First-principles data

HSE06@PBE run on zinc-blende ZnS in F-43m, -3% uniaxial strain along [001] finished: computed minimum direct band gap = 3.336 eV [observed: unstrained ZnS (zincblende, F-43m): band gap 3.7 eV (300 K)]
r²SCAN run on WHfN2 in P-6m2 (remark: without LO-TO splitting) finished: ω_max(Γ) = 603 cm⁻¹
GGA-PBEsol run on Nb2WCN2 in P3m1 finished: ρλ figure of merit for basal-plane transport = 29.59 10⁻¹⁶ Ω m², c-axis resistivity–mean free path product = 91.59 10⁻¹⁶ Ω m², Poisson's ratio from the Hill-averaged bulk and shear moduli = 0.228, longitudinal wave speed cL in a polycrystal = 7.883 km s⁻¹, polycrystalline transverse sound velocity = 4.679 km s⁻¹, elastic-constant Debye temperature TD = 703.1 K
GGA-PBEsol run on LiNi3H4 in Pm-3m finished: volumetric mass density = 6.358 g/cm^3, ⟨dNN⟩ = 1.828 Å, a-axis length = 3.656 Å, average bond length from Ni to its 6 closest atoms = 1.828 Å, average bond length from Li to its 6 closest atoms = 1.828 Å
PBE+D3(BJ) run on wurtzite SiC, +0.8% equibiaxial strain in (0001) finished: E(ε) − E(0) = 2.490 meV per atom, average in-plane normal stress (+ tensile, − compressive) = 4.703 GPa
GGA-PBE run on Hf2TiC2N in P3m1 finished: heat of formation = -1.24 eV per atom
GGA-PBEsol run on TaZr2TiN4 in P4/mmm finished: C33 = 619.6 GPa, C44 = 132.3 GPa, Poisson's ratio from the Hill-averaged bulk and shear moduli = 0.259, longitudinal wave speed cL in a polycrystal = 7.650 km s⁻¹, polycrystalline transverse sound velocity = 4.361 km s⁻¹, elastic-constant Debye temperature TD = 651.2 K
WC run on NaCl finished: hole effective mass mh* harmonically averaged over directions = 1.262 mₑ
GGA-PBEsol run on TiCuCoAl in P4mm finished: ρ0λ averaged over transport directions = 11.07 10⁻¹⁶ Ω m², ρλ figure of merit for basal-plane transport = 9.643 10⁻¹⁶ Ω m², c-axis resistivity–mean free path product = 15.70 10⁻¹⁶ Ω m², Poisson's ratio from the Hill-averaged bulk and shear moduli = 0.307, longitudinal wave speed cL in a polycrystal = 6.289 km s⁻¹, polycrystalline transverse sound velocity = 3.320 km s⁻¹
GW (G0W0 from PBEsol) run on ScInAlN3 in P3m1, +3% uniaxial strain along [0001], other dimensions held finished: computed minimum direct band gap = 3.220 eV
GGA-PBEsol run on CdTe, +2.4% equibiaxial strain in (001) finished: Poisson's ratio from the Hill-averaged bulk and shear moduli = 0.337, longitudinal wave speed cL in a polycrystal = 3.152 km s⁻¹, polycrystalline transverse sound velocity = 1.563 km s⁻¹, elastic-constant Debye temperature TD = 160.2 K [observed: unstrained CdTe (F-43m): Poisson's ratio 0.4, longitudinal speed of sound 3.08 km/s; unstrained CdTe (cubic, F-43m): Debye temperature 160 K; unstrained CdTe (zincblende, F-43m): transverse speed of sound 1.7 km/s (300 K)]
MACE-MPA-0 (machine-learned potential) run on PtRhCu2 in I-4m2 finished: C44 = 88.81 GPa, Poisson's ratio from the Hill-averaged bulk and shear moduli = 0.344, longitudinal wave speed cL in a polycrystal = 4.459 km s⁻¹, polycrystalline transverse sound velocity = 2.174 km s⁻¹, elastic-constant Debye temperature TD = 305.2 K
r²SCAN run on ScSe in Fm-3m, lattice fixed to that of ScS finished: average DOS within approximately ±0.2 eV of the Fermi level = 0.482 states/eV per atom, mean Fermi velocity ⟨vF⟩ = 7.833 10⁵ m/s, G_VRH = 64.20 GPa, Young's modulus E in the Hill approximation = 169.2 GPa, C11 = 377.7 GPa, C12 = 43.59 GPa
rSCAN run on CsCl-type CaTl in Pm-3m finished: average DOS within approximately ±0.2 eV of the Fermi level = 0.428 states/eV per atom, mean Fermi velocity ⟨vF⟩ = 10.30 10⁵ m/s
r²SCAN run on AlB2-type ScB2 finished: resistivity ρ at 300 K = 8.8 μΩ-cm [observed: resistivity 15 μΩ cm (295 K)]
r²SCAN run on TiAgAl in I4mm finished: K0 = 119 GPa